Calculated properties

At the r2SCAN level, ordered Mo0.75W0.25N (space group P-6m2) (+0.8% uniaxial strain along [11-20]) shows an atomic volume of 10.2 Å³ per atom.
According to mBEEF, Fe6AlGaSi4 (space group I4/mmm) has an atomic volume of 10.4 Å³ per atom.
According to vdW-DF-cx, Cu1 Hf4 Pt1 (space group P4/mmm) has an atomic volume of 18.6 Å³ per atom.
According to PBEsol, BeZnSn2As4 (space group I-42m) has an atomic volume of 23.4 Å³ per atom.
At the HSE06 level, MoNiCu2 (space group P4mm) shows an atomic volume of 12.4 Å³ per atom.
At the BEEF-vdW level, Ag1 In1 Pd1 Pt1 (space group Cmm2) shows an atomic volume of 17.7 Å³ per atom.
According to PBEsol, Ba2AuCu (space group Fm-3m) has an atomic volume of 29.2 Å³ per atom.
According to PBEsol, ordered Cs0.4Na0.6H (space group C2/m) has an atomic volume of 19.9 Å³ per atom.
According to PBEsol, SrAcInO4 (space group I4mm) has an atomic volume of 15.6 Å³ per atom.
According to mBEEF, Mo2 N3 Zr1 (space group P4/nmm) has an atomic volume of 10.6 Å³ per atom.
At the CHGNet 0.3.0 (machine-learned potential) level, ordered PtAl0.25Ga0.75Ge (space group P-43m) (-1% uniaxial strain along [001]) shows an atomic volume of 18.2 Å³ per atom.
At the PBEsol level, Mg2 Se3 Te3 Zn4 (space group P3m1) shows an atomic volume of 26.5 Å³ per atom.
At the HSE06 level, PbO (lead(II) oxide) (space group P2_13) shows an atomic volume of 20.2 Å³ per atom. Experimentally, PbO (P4/nmm) has a volume of 19.68 Å³/atom (77 K, diffraction).
At the HSE06 level, Cu2 Te3 Zr1 (space group C2/m) (at 2 GPa) shows an atomic volume of 24.4 Å³ per atom.
At the rVV10 level, ordered Ga0.625Al0.375Te0.125Se0.875 (space group P3m1) shows an atomic volume of 26.4 Å³ per atom.
At the r2SCAN level, Ag1 Br1 I2 Sr1 (space group C2) shows an atomic volume of 36.6 Å³ per atom.
According to HSE12s, RbNaI2O6 (space group Pm) has an atomic volume of 18.7 Å³ per atom.
According to r2SCAN, Sb4AlNAs4 (space group I-4) (-0.5% uniaxial strain along [110]) has an atomic volume of 24.9 Å³ per atom.
At the PET-OMat-S (machine-learned potential) level, As1 C1 Hf1 Ti1 (space group P-6m2) shows an atomic volume of 14.7 Å³ per atom.
At the PBEsol level, Ag1 Al1 Zr2 (space group P4/mmm) shows an atomic volume of 18.8 Å³ per atom.
According to HSE06, Ni2 Si2 Ta1 Ti1 (space group Amm2) has an atomic volume of 13.5 Å³ per atom.
According to r2SCAN, Fe1 Pd1 Pt1 Ta1 (space group I-4m2) (-1% biaxial strain in the (001) plane) has an atomic volume of 14.7 Å³ per atom.
According to PET-MAD-S 1.6 (machine-learned potential), Cl7 Rb1 Sc2 (space group Cmmm) has an atomic volume of 26.5 Å³ per atom.
At the non-SCC DFTB (tight binding) level, orthorhombic tridymite (SiO2) (space group C2221) shows an atomic volume of 13.9 Å³ per atom. As measured, it has a volume of 15.08 Å³/atom (diffraction).